Calculations on Chevrel-type CdMo6S8 with GAM yield a density of states within about 0.4 eV of the Fermi level of 0.569 states/eV per atom.

Calculations on a Pt atom occupying a Ni lattice site (Pt_Ni) in AlNiS2 (I-42d, no. 122) (10% Pt) with r²SCAN (remark: doubtful: the cells may differ in a second way, such as a distortion that only some of them made, so their differences needn't come from the stated change) yield a density of states within about 0.4 eV of the Fermi level of 0.317 states/eV per atom, a spin polarisation near the Fermi level of -87.99 % and a largest spin moment on one atom of 0.968 μB.

Calculations on a neutral Ga vacancy (V_Ga) (9-fold site) in Al2Ga3Sr3 (P2_1/m, no. 11) (32-atom cell) with r²SCAN+SOC yield a density of states within about 0.4 eV of the Fermi level of 0.358 states/eV per atom.

Calculations on a neutral Ga-on-Ti antisite (next to 3 As, 3 Ga and 2 Ti) in Ti10Ga3As3 (P-62m) (48-atom cell) with r²SCAN yield a density of states within about 0.4 eV of the Fermi level of 0.701 states/eV per atom.

With HSE06, we obtain for a Hf atom occupying a Ta lattice site (Hf_Ta) (next to 2 Nb, 2 Ta and 4 W) in W5NbTa2 (P2/m, no. 10) (25% Hf) a density of states within about 0.4 eV of the Fermi level of 0.553 states/eV per atom.

Calculations on a neutral native Sn interstitial (Sn_i) in SnAgNb4C2 (P-6m2, no. 187) (32-atom cell) with GGA-PBEsol yield a density of states within about 0.4 eV of the Fermi level of 0.457 states/eV per atom.

Calculations on PtSn2NbTe8 (P2/m, no. 10) with HSE06+D3(BJ) yield a density of states within about 0.4 eV of the Fermi level of 0.367 states/eV per atom.

With GGA-PBEsol, we obtain for PtRhFeMg (F-43m, no. 216) a density of states within about 0.4 eV of the Fermi level of 0.872 states/eV per atom, a spin polarisation near the Fermi level of -74.28 % and a largest spin moment on one atom of 3.243 μB.

Calculations on a Mn atom occupying a Co lattice site (Mn_Co) in Ni9CoFe2 (P4/mmm, no. 123) (1 in 4) with r²SCAN+rVV10 yield a density of states within about 0.4 eV of the Fermi level of 0.713 states/eV per atom, a spin polarisation near the Fermi level of -61.74 %, a net spin moment of the cell of 59.95 μB and a largest spin moment on one atom of 3.635 μB.

Calculations on neutral antisite Nb on the Sc sublattice (Nb_Sc) in Rh9Nb2Sc (P4/mmm, no. 123) (48-atom cell) with HSE06 yield a density of states within about 0.4 eV of the Fermi level of 0.443 states/eV per atom.

With HSE03, we obtain for a neutral Sr vacancy (V_Sr) (17-fold site) in In3Ag8Sr3 (C2/m, no. 12) (28-atom cell) a density of states within about 0.4 eV of the Fermi level of 0.390 states/eV per atom.

With HSE06, we obtain for MnN (I4/mmm) a density of states within about 0.4 eV of the Fermi level of 0.202 states/eV per atom and a largest spin moment on one atom of 3.710 μB. Experiment gives MnN (theta-MnN, tetragonally distorted NaCl type, I4/mmm) an ordered moment of 3.3 μB (for Mn, 300 K, neutron powder diffraction).

With HSE06, we obtain for Zr4La27Ca (Pm-3m, no. 221) a density of states within about 0.4 eV of the Fermi level of 1.227 states/eV per atom.

Calculations on CrVNb2 (C2, no. 5) with HSE06 yield a density of states within about 0.4 eV of the Fermi level of 0.664 states/eV per atom and an energy of mixing from V3Cr and Nb3Cr in the Immm structure of 23.11 meV/atom.

Calculations on In3YN4 (Pm-3m, no. 221) with LAK (remark: doubtful: the average over energy may be far from the value at the Fermi level itself, and can even change the other way) yield a density of states within about 0.4 eV of the Fermi level of 0.060 states/eV per atom.

Calculations on a Be atom occupying a Ni lattice site (Be_Ni) in L12 FeNi3 (Pm-3m, no. 221) (1 in 24) with HSE03 yield a density of states within about 0.4 eV of the Fermi level of 0.278 states/eV per atom, a spin polarisation near the Fermi level of -17.57 % and a largest spin moment on one atom of 3.495 μB.

Calculations on a Bi atom occupying a Te lattice site (Bi_Te) (site 2 of 2) in SnCdCu2STe3 (Cm, no. 8) (1 in 12) with GGA-PBEsol yield a density of states within about 0.4 eV of the Fermi level of 0.223 states/eV per atom.

Calculations on Au substituting for Ru (site 2 of 3) in Ru3Co6Cu5 (P3m1) (16.7% Au) with r²SCAN yield a density of states within about 0.4 eV of the Fermi level of 0.767 states/eV per atom, a spin polarisation near the Fermi level of -24.04 % and a largest spin moment on one atom of 1.939 μB.

Calculations on Ga4Zr8CN3 (P-3m1, no. 164) with TASK yield a density of states within about 0.4 eV of the Fermi level of 0.307 states/eV per atom.

Calculations on HfNiGe2 (P4/nmm) with r²SCAN yield a density of states within about 0.4 eV of the Fermi level of 0.585 states/eV per atom.

With r²SCAN+D3(BJ)+SOC, we obtain for AlRu4Hf3 (R-3m, no. 166) a density of states within about 0.4 eV of the Fermi level of 0.403 states/eV per atom.

With r²SCAN-L, we obtain for a neutral O vacancy (next to 2 Cu and 1 Hf) in CuInHfO4 (Pmc21) (28-atom cell) a density of states within about 0.4 eV of the Fermi level of 0.190 states/eV per atom.

With WC, we obtain for Ga2Ag3Sr (P6/mmm, no. 191) a density of states within about 0.4 eV of the Fermi level of 0.448 states/eV per atom.

With HSE06, we obtain for Al substituting for B in La2Pd6B (R-3m) (1 in 4) a density of states within about 0.4 eV of the Fermi level of 0.242 states/eV per atom.

With HSE06, we obtain for Mo2P3 (P-6m2, no. 187) a density of states within about 0.4 eV of the Fermi level of 0.156 states/eV per atom.

With r²SCAN+D3(BJ), we obtain for a Rh atom occupying a Hf lattice site (Rh_Hf) in 1T-HfTe2 (1 in 9) a density of states within about 0.4 eV of the Fermi level of 0.198 states/eV per atom.

Calculations on Pb2AgZnBa2 (C2/m, no. 12) with r²SCAN yield a density of states within about 0.4 eV of the Fermi level of 0.668 states/eV per atom.

Calculations on a Pd atom occupying a Ni lattice site (Pd_Ni) in NiSeS (P2_13, no. 198) (1 in 8) with MVS yield a density of states within about 0.4 eV of the Fermi level of 0.712 states/eV per atom.

Calculations on Sn6Co4Y (I-42m, no. 121) with LDA yield a density of states within about 0.4 eV of the Fermi level of 0.582 states/eV per atom.

Calculations on RhY3Si3 (P-1, no. 2) with optB88-vdW yield a density of states within about 0.4 eV of the Fermi level of 0.602 states/eV per atom.

Calculations on a Cd atom occupying a Si lattice site (Cd_Si) in C40 TiSi2 (16.7% Cd) with GGA-PBEsol yield a density of states within about 0.4 eV of the Fermi level of 0.658 states/eV per atom.

Calculations on Ni5PdSe8 (F-43m, no. 216) with mBEEF yield a density of states within about 0.4 eV of the Fermi level of 0.553 states/eV per atom.